Computed values

[r2SCANh] Cd8ZnBe7O16 (space group I-4): calculated band gap with spin-orbit coupling = 2.49 eV, density = 6.25 g/cm³, energy above competing phases = 117 meV/atom
[HSE06] Zn2InGaO5 (space group P6_3/mmc): calculated band gap = 3.1 eV; vs observed: band gap = 3.23 eV (powder, optical gap)
[HSE06] Sr2HfO4 (space group Pbam): energy of formation = -3.2 eV/atom
[r2SCAN] NaAu2Zn9 (space group I41/amd), (100) surface (remark: perhaps lowered by a distortion): surface energy = 0.9 J/m2
[HSE06] RaErAuSe3 (space group Cmcm) (remark: 4f levels left out): calculated least direct gap = 2.07 eV
[r2SCAN+U] Ba7Cu24MgO32 (space group Cm): density = 5.42 g/cm³, energy above competing phases = 48 meV/atom
[an optimally tuned hybrid (PBE-based)] kyawthuite (BiSbO4): tuned share of exact exchange at short range = 23.4 %, spread of the Wannier function that it's tuned on = 0.99 Å²
[r2SCAN+rVV10] La4AsS3 (space group I4/mmm): density = 5.74 g/cm³, energy above competing phases = 3 meV/atom, cohesive energy = 5.97 eV/atom, states at Fermi level = 0.49 per eV per atom
[r2SCAN+D4] CuNb4Te2Se6 (space group C2/m): barrier to sliding = 2.31 meV/Å², barrier to sliding, at the harder gap if there are two = 2.31 meV/Å²
[r2SCAN] Ca2VPt7P3 (space group I-4m2), (103) face: surface energy = 1.4 J/m2
[r2SCAN] KLaAu2Sb2 (space group P-3m1): net moment = 0.0 μB/atom
[r2SCAN] NdCoGe3 (space group I4mm): energy of formation = -0.5 eV/atom
[HSE06] BaYCuS3 (space group Cmcm): net moment = 0.0 μB/atom
[HSE06] Pr3BiO6 (space group Ia-3): density = 6.88 g/cm³, energy above competing phases = 49 meV/atom
[r2SCAN] MnIr5 (space group C2/m): shear modulus = 192 GPa, Young's modulus = 479 GPa
[r2SCAN] CeSiO (space group Cmcm), (041) surface: surface energy = 0.9 J/m2
[r2SCAN] HfTi4N4 (space group C2/m), (31-2) face: work function = 2.8 eV
[HSE06] Sr3In(BO3)3 (space group R-3): calculated least direct gap = 5.73 eV, calculated band gap with spin-orbit coupling = 5.60 eV, density = 4.63 g/cm³, energy above competing phases = -4 meV/atom
[r2SCAN] Ni15Ti4O24 (space group Cm): energy of formation = -1.7 eV/atom
[r2SCAN] HeSr6Pt21Ga36 (space group P-6), ISPIN = 1: energy of formation = -0.7 eV/atom
[r2SCAN] NaRe3As2 (space group C2/m): surface energy of the lowest termination of the easiest face = 0.29 J/m², work function of the lowest termination of the easiest face = 2.87 eV
[r2SCAN] Ag2HfS3 (space group Cmce): energy of the cheapest swap of two unlike atoms = 1.65 eV
[r2SCAN] Hg27PS26 (space group F-43m), (110) face: work function = 5.8 eV
[r2SCAN] Ag2HgSnTeSe3 (space group P1), (010) face: surface energy = 0.2 J/m2